At the r2SCAN meta-GGA level, PbPt₂Ge₂ (space group P6₃/mmc, No. 194) shows a mean atomic volume of 19.8 Å³/atom. At the r2SCAN meta-GGA level, Nb₁₅Ti (space group Pm3̄m, No. 221) (+0.8% equibiaxial strain in (110)) shows a mean atomic volume of 18.0 Å³/atom. At the r2SCAN meta-GGA level, Sn₂NiCuAg₄ (space group Pm, No. 6) (+1% axial strain in the [100] direction) shows a mean atomic volume of 17.1 Å³/atom. At the DFT (PBEsol) level, AlGa6As7 (space group R3m) shows a mean atomic volume of 22.7 Å³/atom. As measured, unstrained CuInSe2 (I-42d) has a volume of 24.29 Å³/atom (diffraction). According to HSE06 hybrid DFT, CuInSe₂ (copper indium diselenide) (space group R3̄m, No. 166) (+1.5% equibiaxial strain in (0001)) has a mean atomic volume of 20.8 Å³/atom. At the r2SCAN meta-GGA level, AlGaN2 (space group P3m1) (P3m1 order with 12% unlike pairs) shows a mean atomic volume of 10.9 Å³/atom. According to LDA+U, Mn₂PbF₆ (space group P3̄1m, No. 162) (ferromagnetic configuration) has a mean atomic volume of 14.6 Å³/atom. According to DFT (PBEsol), Zr6InSi (space group P-6m2) has a mean atomic volume of 20.4 Å³/atom. According to DFT (PBEsol), Cr₂Sc₂Pb₃As₂O₅ (space group I4/mmm, No. 139) has a mean atomic volume of 16.1 Å³/atom. At the PET-OMat-S (machine-learned potential) level, V₃NbO₈ (space group P2/m, No. 10) shows a mean atomic volume of 11.0 Å³/atom. At the r2SCAN meta-GGA level, Al₅Cu₃NiIr (space group P4mm, No. 99) shows a mean atomic volume of 12.8 Å³/atom. At the MACE-MPA-0 (machine-learned potential) level, Sc5GeSeS4 (space group C2/m) shows a mean atomic volume of 20.2 Å³/atom.